Computed values

Calculations on A15 Nb3Au with BEEF-vdW yield an average volume per atom of 18 Å3/atom. In the lab, Nb3Au (Pm-3n) shows a volume of 17.56 Å³/atom (diffraction). Calculations on PbBi2Ta2O9 in I4/mmm with r2SCAN yield a formation energy per atom of -2.3 eV/atom. Calculations on Pb7Se6Te in C2/m with PET-OMat-S (machine-learned potential) yield a lowest optical-branch frequency at the BZ center (negative for an imaginary mode) of 18.82 cm⁻¹. Calculations on C28H24N2O4S4 in P-1 (P = 1 GPa) with HLE16 yield a CBM effective mass of 2.26 m_0.